HSE06 hybrid DFT predicts that Mg2Pt9Au (P4/mmm) has an E_form of -0.5 eV atom⁻¹. BEEF-vdW predicts that the Co-Ni-Cu compound Co₃Ni₂Cu (P4mm) has an E_form of 0.1 eV atom⁻¹. r2SCAN-L predicts that the Co-Ag-Al compound Co₂AgAl₄ (R3̄m) (spins ferromagnetic) (remark: doubtful: it includes the strain energy of another functional's geometry) has an E_form of -0.2 eV atom⁻¹. PET-OMat-S (machine-learned potential) predicts that the Ta-Fe compound Ta₇Fe (Im3̄m) has an E_form of 0.0 eV atom⁻¹. rSCAN predicts that BaP₂O₆ (C2/c) (remark: doubtful: it includes the strain energy of another functional's geometry) has an E_form of -2.7 eV atom⁻¹. DFT-LDA predicts that platinum telluride (PtTe₂) (P3̄m1) (remark: doubtful: it includes the strain energy of another functional's geometry) has an E_form of -0.4 eV atom⁻¹. Experimentally, it has a formation enthalpy of -81 kJ/mol (powder, 298.15 K, calorimetry). DFT (PBEsol) gives zinc mercury sulfide (Zn₅HgS₆) (P1) an E_form of -0.5 eV atom⁻¹. MS2 gives SnZnSi₂O₆ (R3) (remark: doubtful: it includes the strain energy of another functional's geometry) an E_form of -2.2 eV atom⁻¹. rev-vdW-DF2 gives tin molybdenum sulfide (SnMo₂S₈) (P3̄m1) an E_form of -0.2 eV atom⁻¹. HSE06 hybrid DFT predicts that lithium vanadium oxide (Li₃VO₄) (C2/m) (remark: doubtful: it includes the strain energy of another functional's geometry) has an E_form of -2.3 eV atom⁻¹. r2SCAN meta-GGA predicts that Y4AlP5 (I4/m) has an E_form of -1.5 eV atom⁻¹. AM05 predicts that barium tin bromide (Ba₄SnBr₁₀) (I4/m) has an E_form of -2.2 eV atom⁻¹. SevenNet-0 (machine-learned potential) predicts that tin silicide (Sn₄Si₃) (R3m) has an E_form of 0.2 eV atom⁻¹. vdW-DF predicts that Cu8Si (I4/mmm) (remark: doubtful: it includes the strain energy of another functional's geometry) has an E_form of 0.1 eV atom⁻¹. RPA@r2SCAN gives molybdenum platinum boride (Mo₃PtB₄) (Pmmm) an E_form of -0.3 eV atom⁻¹. GAM gives potassium lithium zinc oxide (KLiZnO₂) (C2/m) (remark: doubtful: it includes the strain energy of another functional's geometry) an E_form of -1.3 eV atom⁻¹. PET-MAD-S 1.6 (machine-learned potential) predicts that hafnium copper telluride (Hf₆CuTe₂) (P6̄2m) has an E_form of -0.4 eV atom⁻¹. rMS-RPBEl predicts that the Ru-Ni-Al compound RuNi₃Al₄ (P4/mmm) has an E_form of -0.7 eV atom⁻¹. rev-vdW-DF2 predicts that BaO4 (P2/m) (remark: doubtful: the cell isn't fully relaxed) has an E_form of -1.2 eV atom⁻¹. DFT (PBEsol) gives palladium mercury fluoride (PdHgF₆) (R3̄) an E_form of -1.4 eV atom⁻¹. r2SCAN meta-GGA predicts that the W-Mo-Co compound WMoCo (Imm2) has an E_form of 0.4 eV atom⁻¹. DFT (PBEsol) gives Sc₄Rh₈Zn₂CdGa (I4/mmm) an E_form of -0.8 eV atom⁻¹. HSE06 hybrid DFT gives the Co-Ni-Cu-Al compound CoNiCu₃Al₅ (P4mm) an E_form of -0.4 eV atom⁻¹. HSE06 hybrid DFT predicts that the Au-Sn compound Au₃Sn (Fm3̄m) (remark: doubtful: it includes the strain energy of another functional's geometry) has an E_form of 0.0 eV atom⁻¹.